Simulation summary

Calculations on Cu8TiGe7O8N8 in Cm with r2SCANh yield a theoretical energy gap including spin-orbit interaction of 2.16 eV, a density of 5.05 g/cc and a decomposition energy (negative if stable) of 109 meV atom⁻¹.
With DFT (r2SCAN), we obtain for interstitial magnesium (Mgᵢ) in VP₄ in #15 a Mg binding energy (one added atom) of -1.17 eV, an insertion voltage for a single Mg atom of -0.58 V, a relaxation volume of one Mg interstitial of 5.2 Å^3 and a Δμ_tot of the cell upon incorporation of a single Mg atom of 0.64 μ_B.
Calculations on Ga₇Pd₁₂Sr₂ in #174 with DFT (r2SCAN) yield a bulk modulus B0 of 122 GPa.
Calculations on Y₂Cl₃ in #12 with G0W0@r2SCAN yield a theoretical G0W0 band gap of 1.50 eV. Experimentally, it has an optical gap of 1.14 eV (at room temperature, from optical reflectance, on a pressed powder).
With r2SCAN+U+rVV10, we obtain for CrOBr in #59 (remark: the magnetic order is undecided) a magnetic moment per atom of 1.00 μB/atom.
Calculations on olivine-type Mg₂SiS₄ with r2SCAN+rVV10 yield a rigidity modulus of 34 GPa and a modulus of elasticity in tension of 87 GPa.
Calculations on CdCs₂Te₂ (1 1 0) in #72 with r2SCAN+rVV10 yield a surface energy σ of 0.22 J m-2.
Calculations on Cu₃Si in #194 with DFT (PBEsol) yield a bulk modulus B0 of 168 GPa.
With r2SCANh, we obtain for Ir₇MnBi₈O₃₂ in #1 a theoretical band gap of 0.00 eV.
Calculations on AgHf₂N in #194 with DFT (r2SCAN) yield a mean atomic volume of 16.1 Å³ per atom.
With DFT (r2SCAN), we obtain for ZrHfP in #58 a theoretical band gap of 0.00 eV.
With r2SCAN+U, we obtain for Fe₄P₇O₂₄ in #2 a theoretical band gap of 0.07 eV.
Calculations on WCa₃O₆ in #14 with r2SCAN+rVV10 yield a density of 5.23 g/cc, a decomposition energy (negative if stable) of -50 meV atom⁻¹ and a cohesive energy Ec of 6.32 eV per atom.
Calculations on GaAuTe in #164 with DFT (r2SCAN) yield a magnetic moment per atom of 0.00 μB/atom.
Calculations on Ni₆Sc₂Si in #12 (elements: metals) with DFT (r2SCAN) yield a ΔE for the lowest-energy site swap of two unlike atoms of 0.28 eV.
Calculations on Co₉Hf₂Tb in #166 with DFT (r2SCAN) (remark: 4f moments left out) yield a magnetic moment per atom of 0.96 μB/atom.
Calculations on W₁₉La₂O₅₇ in #2 with r2SCAN+U yield a density of 7.33 g/cc and a decomposition energy (negative if stable) of 6 meV atom⁻¹.
With DFT (r2SCAN), we obtain for Sn₅Mg₉ in #176 a formation energy per atom of -0.20 eV per atom.
Calculations on Al₄Cu₃Co (2 1 1) in #229 (NSP calculation) with DFT (r2SCAN) yield a surface energy σ of 1.56 J m-2.
Calculations on Zn₂IrCe (1 3 0) in #63 with DFT (r2SCAN) yield a WF of 3.48 eV.
Calculations on ScBiO₄ (1 0 1) in #13 with band alignment in G0W0 (on r2SCAN's bands) (remark: about 1.3 eV less on a face of like energy) yield an ionization energy (G0W0) of 8.03 eV and an electron affinity from one-shot GW of 5.26 eV.
With r2SCAN+rVV10, we obtain for Sc₆BiS₄ in #63 a bulk modulus B0 of 94 GPa.
Calculations on orthorhombic CuSrO₂ with DFT (r2SCAN) yield a density of 5.34 g/cc, a decomposition energy (negative if stable) of -10 meV atom⁻¹ and a cohesive energy Ec of 4.78 eV per atom. When CuSrO2 (Cmcm) is measured, the density is 5.32 g/cm³ (single crystal, X-ray density).
Calculations on Zr₂Hf₂O (1 0 0) in #123 with DFT (r2SCAN) yield a surface energy σ of 1.66 J m-2.